Simulation summary

1. CdPt<sub>3</sub> (Pm-3m, #221): DFT-PBEsol volume 15.7 Å3/atom
2. ordered CaMg<sub>0.5</sub>Zn<sub>1.5</sub> (R-3m, #166): r2SCAN+D3(BJ)-ATM volume 21.0 Å3/atom
3. NbO<sub>2</sub> (Pa-3, #205): MS-PBEl volume 10.9 Å3/atom; vs lab value: NbO2 (I41/a): volume 11.68 Å³/atom (diffraction)
4. TaMo3N4 (P-3m1): DFT-PBEsol volume 10.0 Å3/atom